Crystal	Space group	System	Method	Remark	Highest zone-center phonon [cm-1]	experiment
ScAs3Se6	R3m, rhombohedral	in the unit cell of ScSb3Se6	r²SCAN+D3(BJ)	without LO-TO splitting	266	-
MoW2	Cmmm, orthorhombic	-	EAM (force field)	without LO-TO splitting	254	-
PbSn6Si3	R3m, rhombohedral	-	DFT-PBEsol	without LO-TO splitting	321	-
pyrite-type silica	-	external pressure of 3 GPa	DFT-PBEsol	without LO-TO splitting	814	SiO2 (P42/mnm) at ambient pressure: highest zone-centre phonon 966.2 cm⁻¹ (Raman)